Simulation summary

TiSiC2 (P-4m2), on the lattice of GeSiC2 / DFT (PBEsol) / average nearest-neighbor distance ⟨dNN⟩ 1.906 Å / average nearest-neighbor distance at the 4-coordinate Ti site 1.986 Å
Rb2PtC2 (P-3m1) / DFT (PBE) / atomic volume 27.1 A^3/atom [measured: volume 26.08 Å³/atom (diffraction)]
Cu2GeZn (Fm-3m) / PET-OMat-S (machine-learned potential) / atomic volume 13.9 A^3/atom
Cu3Au-type HfRh3 / r2SCAN meta-GGA / λe-ph 0.373 / electron mean free path at 300 K 7.941 nm
MoRu (R-3m), lattice fixed to that of RuRh / r2SCAN meta-GGA / density of states N(E) averaged over approximately EF ± 0.2 eV 0.901 states/eV per atom / average band velocity magnitude at EF 6.352 10⁵ m/s / isotropically averaged Drude plasma energy 9.400 eV / ωp (basal plane) 9.970 eV / c-axis Drude plasma frequency 8.143 eV / direction-averaged ρλ 4.413 10⁻¹⁶ Ω m²
Ir3Zr (Pm-3m), lattice fixed to that of TaIr3 / DFT (PBEsol) / density of states N(E) averaged over approximately EF ± 0.2 eV 0.645 states/eV per atom / average band velocity magnitude at EF 5.521 10⁵ m/s
Al2AsInP2 (I-4m2) / PBE+D3 / lowest q = 0 optical phonon frequency ν_opt (minus sign if imaginary) 76.78 cm^-1
wurtzite AlN (P63mc), +2.4% biaxial strain in the (0001) plane, other dimensions held / r2SCAN+D4 / energy relative to the unstrained structure 19.16 meV/atom / mean biaxial stress (tension positive) 12.10 GPa
Al2TaTi (I4/mmm) / DFT (PBEsol) / direction-averaged ρλ 10.39 10⁻¹⁶ Ω m² / product of resistivity and electron mean free path in the ab plane 10.54 10⁻¹⁶ Ω m² / ρλ along the c-axis 10.12 10⁻¹⁶ Ω m² / Voigt-Reuss-Hill Poisson ratio ν_VRH 0.282
N2Ti3Zr (Amm2) / PET-OMat-S (machine-learned potential) / lowest q = 0 optical phonon frequency ν_opt (minus sign if imaginary) -43.96 cm^-1
CN2NbTa2 (P-6m2) / DFT (PBEsol) / calculated density 12.64 g/cm³ / average nearest-neighbor distance ⟨dNN⟩ 2.216 Å / a 2.961 Å / c 8.559 Å / average nearest-neighbor distance at the 6-coordinate Nb site 2.214 Å
Al3GaN4 (I-42m) / PET-OMat-S (machine-learned potential) / directionally averaged lattice thermal conductivity κL at 300 K 87.34 W/m-K / κL (⊥ c, 300 K) 89.04 W/m-K / lattice thermal conductivity in the c direction at 300 K 83.95 W/m-K / isotopically pure lattice thermal conductivity κ_pure at 300 K, averaged over x, y and z 91.40 W/m-K
zinc-blende AsGa, (001)-plane biaxial strain: -1.2% / GFN1-xTB (tight binding) / atomic volume 23.8 A^3/atom [measured: unstrained AsGa (F-43m): volume 22.59 Å³/atom (diffraction)]
body-centered tetragonal In, at 1 GPa / PW91 / density of states N(E) averaged over approximately EF ± 0.2 eV 0.419 states/eV per atom / average band velocity magnitude at EF 15.72 10⁵ m/s
AlInN2 (P3m1) / DFT (PBEsol) / electron band mass 0.14 m0
MoNTi (P3m1), lattice fixed to that of TiMoC / DFT (PBEsol) / average nearest-neighbor distance ⟨dNN⟩ 2.079 Å / average nearest-neighbor distance at the 6-coordinate N site 2.087 Å
γ-CuI / MS2 / atomic volume 26.8 A^3/atom [measured: volume 27.74 Å³/atom (diffraction)]
Al2CGe (P6_3/mmc) / DFT (PBEsol) / E_f -0.05 eV/atom
Cd3STe2 (I-4m2) / DFT (PBEsol) / calculated density 5.606 g/cm³ / average nearest-neighbor distance ⟨dNN⟩ 2.685 Å / a 4.451 Å / c 18.67 Å / average nearest-neighbor distance at the 4-coordinate Cd site 2.720 Å
orthorhombic S2Si, (100)-plane biaxial strain: +1.2% / DFT-LDA / atomic volume 22.9 A^3/atom [measured: unstrained S2Si (Ibam): volume 24.65 Å³/atom (diffraction)]
Na2O (Fm-3m) / PBE+D3(BJ) (remark: doubtful) / hole effective mass (harmonic mean over directions) 5.050 m0
NbRuCo2 (P4/mmm) / r2SCAN meta-GGA / density of states N(E) averaged over approximately EF ± 0.2 eV 0.902 states/eV per atom / average band velocity magnitude at EF 3.547 10⁵ m/s / isotropically averaged Drude plasma energy 5.347 eV / ωp (basal plane) 5.121 eV / c-axis Drude plasma frequency 5.772 eV / direction-averaged ρλ 7.280 10⁻¹⁶ Ω m²
AlInP2 (P3m1), (0001) plane strained biaxially by +1.6%, remaining dimensions unchanged / DFT (PBE) / calculated minimum vertical band gap 1.524 eV [measured: Al0.5In0.5P (alloy, F-43m): smallest direct gap 2.61 eV (film, 6e+17 carriers per cm³, p-type cladding layer in laser structure, photoreflectance)]
Li2O2Pd (Immm), uniaxial strain ∥ [010]: -2.25% / LAK / atomic volume 10.5 A^3/atom [measured: unstrained Li2O2Pd (Immm): volume 10.41 Å³/atom (diffraction)]